Computed values

| crystal | space group | system | functional | remark | result | experiment |
|---|---|---|---|---|---|---|
| (001) Sc6Rh5Ge surface | No. 71 | film 6.8 angstroms in thickness | DFT-PBEsol | - | γ_surf 1.68 J/m2 | - |
| (11-20) CsClF6 surface | No. 148 | film 11.8 angstroms in thickness | DFT-PBEsol | - | ionization potential (IP) 7.93 eV | - |
| FeCoPt2Ni3 | No. 10 | - | MACE-MPA-0 (machine-learned potential) | - | formation energy 0.00 eV atom⁻¹ | - |
| Na2CrO4 (sodium chromate(VI)) | No. 121 | (100)-oriented surface, film 8.3 angstroms in thickness | WC | - | ionization potential (IP) 6.56 eV | - |
| IrSnS4 | C2/m | sheet, 1 layer | HSE12 | - | calculated E_gap 0.00 eV | - |
| Ga2Al4N3As3 | No. 156 | neutral arsenic on the nitrogen site (AsN) (next to 4 Al), vs. pure elements, 36 atoms/cell | PET-OMAD-S (machine-learned potential) | - | energy of formation 1.06 eV | - |
| Sc2Sn3Bi | No. 141 | germanium at the tin position (GeSn) (next to 2 Bi, 6 Sc and 4 Sn), 1 in every 12 substituted | DFT-PBEsol | doubtful: it relaxed to a cell whose proportions differ from the given one's by over 8% | ΔE_sub 0.12 eV | - |
| delafossite ScAgO2 | R-3m | H substituting for O, 1 in 26 | DFT-HSE06 | - | calculated widest band gap in the vicinity of the Fermi level 3.446 eV; calculated energy gap between occupied and unoccupied states 0.000 eV | undoped ScAgO2 (R-3m): optical gap = 3.8 eV (powder, diffuse reflectance) |